Calculated properties

BiInTe (space group Pnma) | r2SCAN | calculated minimum direct energy gap 0.92 eV
Cu2SiTe3 (space group Cc) | HSE06 | calculated minimum direct energy gap 0.97 eV
Ca$_3$In$_4$O$_9$ (space group Cmm2) | HSE06 | calculated minimum direct energy gap 2.63 eV | ρ$_{calc}$ 4.61 g/cm^3 | formation energy ΔE$_{cp}$ relative to the most competing phases 183 meV atom⁻¹
SrCa2CdO4 (space group R-3m) | HSE06 | calculated minimum direct energy gap 4.15 eV
RaCu$_2$O$_3$ (space group Cmmm) | r2SCAN+U | calculated minimum direct energy gap 1.80 eV | calculated band gap including spin-orbit coupling 1.45 eV
BaAg$_2$SnS$_4$ (space group I222) | HSE06 | calculated minimum direct energy gap 1.87 eV | calculated band gap including spin-orbit coupling 1.32 eV [measured: band gap = 1.77 eV (powder, UV-Vis-NIR diffuse reflectance)]
Ag$_3$AsS$_4$ (space group Pmn2$_1$) | HSE06 | calculated minimum direct energy gap 1.57 eV
ZrPdSn (space group F-43m) | HSE06 | calculated minimum direct energy gap 1.46 eV | calculated band gap including spin-orbit coupling 0.64 eV